Crystal	Space group	System	Theory	Result	experiment
YCo3Ni2	P6/mmm	-	PBEsol	ΔE<sub>f</sub> -0.2 eV/atom	-
TaPdPtNi	P4/nmm, tetragonal	(1+1) SL	r2SCAN	DOS within ~0.4 eV of E<sub>F</sub> 0.448 states/eV per atom	-
VSiO2	R-3m	-	r2SCAN	DOS within ~0.4 eV of E<sub>F</sub> 0.532 states/eV per atom	-
1T-NbSe<sub>2</sub>	P-3m1, trigonal	-	GFN1-xTB (tight binding)	mean atomic volume 17 A^3/atom	NbSe2 (P-6m2): volume 21.56 Å³/atom (diffraction)
VIrNiSi<sub>3</sub>	R3m, rhombohedral	-	MACE-MPA-0 (machine-learned potential)	ΔE<sub>f</sub> -0.4 eV/atom	-
CoAgCu<sub>4</sub>	Amm2, orthorhombic	(1+1) SL	SCAN+rVV10	total magnetic moment per atom 0.3 Bohr magnetons per atom	-
Zr4Mn	I4/m	-	r2SCAN	mean atomic volume 20 A^3/atom	-
TiNbMoRu4Ag	P4mm	2 + 2 superlattice	PBEsol	mean atomic volume 15 A^3/atom	-